According to HSE06+D3, AlPSiS (P3m1) has a calculated bandgap energy of 1.87 eV. At the HSE06 level, Ag3TiF7 (Cm) (on the lattice of Ag3HfF7) shows a calculated bandgap energy of 4.10 eV. According to HSE12s, CaAuZn2Pb (I4mm) has a calculated bandgap energy of 0.00 eV. At the HISS level, BeZnTe2 (I-42d) shows a calculated bandgap energy of 3.02 eV. At the SCAN+rVV10 level, Ir2PbGe (P-6m2) shows a calculated bandgap energy of 0.00 eV. According to rMS-RPBEl, ZrRh2Zn (Fm-3m) (on the lattice of TiRh2Zn) has a calculated bandgap energy of 0.00 eV. At the GW (G0W0@r2SCAN) level, NaSbTe2 (R-3m) shows a calculated bandgap energy of 1.28 eV. Measurements on NaSbTe2 (alloy, Fm-3m) find a band gap of 0.47 eV. According to PBEsol, ordered Sn0.5Ge0.5S2 (Cmmm) has a calculated bandgap energy of 0.00 eV. At the LDA level, HfNb3S8 (C2/m) shows a calculated bandgap energy of 0.00 eV. According to GW (G0W0@PBEsol), RbLiHfF6 (P312) has a calculated bandgap energy of 10.95 eV. According to HSE06, ordered CdS0.75Se0.125Te0.125 (R3m) (+1% uniaxial strain along [0001]) has a calculated bandgap energy of 0.49 eV. At the TASK level, wurtzite GaN (+6.75% shear strain between [11-20] and [1-100]) shows a calculated bandgap energy of 2.76 eV. As measured, unstrained GaN (P63mc) has a band gap of 3.45 eV (298 K, direct). According to HSE06, TaNiCuAl (F-43m) has a calculated bandgap energy of 0.00 eV. According to HSE06, MgPb2S3 (P3m1) has a calculated bandgap energy of 1.68 eV. According to r2SCANh, In2PbBr2I2 (C2/m) has a calculated bandgap energy of 2.32 eV. According to HSE06, cubic AlSb (-0.75% biaxial strain in the (110) plane) has a calculated bandgap energy of 1.69 eV. As measured, unstrained AlSb (F-43m) has a band gap of 1.6 eV. According to r2SCAN+rVV10, WMo2STe3Se2 (Cm) (+3% biaxial strain in the (001) plane) has a calculated bandgap energy of 0.56 eV. At the B1WC level, ordered LiInTe0.5Se1.5 (C2) shows a calculated bandgap energy of 2.33 eV. At the HSE06 level, ordered Zr0.5Ti0.25Hf0.25N (I4/mmm) shows a calculated bandgap energy of 0.00 eV. At the HSE06 level, ordered In0.2Ga0.8P0.6As0.4 (R3m) shows a calculated bandgap energy of 1.60 eV. At the HSE03 level, ZnTlAs3O6 (R3) shows a calculated bandgap energy of 3.66 eV. At the r2SCAN50+SOC level, MgCd3SeTe3 (P3m1) shows a calculated bandgap energy of 3.35 eV. According to r2SCAN, Cd2Hg3STe4 (R3m) has a calculated bandgap energy of 0.00 eV. At the HSE06 level, Na2PbHgCl6 (R3) shows a calculated bandgap energy of 3.36 eV.